{"compound": "Cu2 Mg1 Se3 Si1 Te1", "space_group": "Cm", "method": "derived from r2SCAN and from the RPA on the volume (on r2SCAN's orbitals)", "contraction due to the RPA correction [%]": 0.1}
{"compound": "Hf1 O4 Ti1", "space_group": "P-1", "method": "r2SCAN+U", "rigidity modulus [GPa]": 77, "Young's modulus (Y) [GPa]": 202}
{"compound": "Ba3 O4 Sr1", "space_group": "Amm2", "method": "diffusion Monte Carlo on cohesion (with LDA's fixed nodes)", "E_coh (DMC) [eV per atom]": 5.02}
{"compound": "Ge3 Sn1 Te4", "space_group": "R3m", "method": "r2SCAN+rVV10", "V/N [Å^3/atom]": 28.8}
{"compound": "Bi1 S4 Sc6(130) surface", "space_group": "Cmcm", "method": "r2SCAN", "surface formation energy [J m-2]": 0.69}
{"compound": "P2 Zr1(102) surface", "space_group": "Pnma", "method": "r2SCAN", "surface formation energy [J m-2]": 1.20}
{"compound": "Bi1 O3 Sc1", "space_group": "R3c", "method": "r2SCAN", "crystal density [g/cm^3]": 7.27, "energy relative to competing phases [meV atom⁻¹]": 27, "crystal binding energy relative to isolated atoms [eV per atom]": 5.51}
{"compound": "Bi2 S2 Se1", "space_group": "Pnma", "measured": "thermal conductivity 0.87 W/(m K) (polycrystal, 99% dense, 295 K, less the electrons' part, laser flash)", "method": "Slack's formula on rev-vdW-DF2's elastic constants", "lattice thermal conductivity estimated with the Slack equation at 300 K [W m-1 K-1]": 1.0}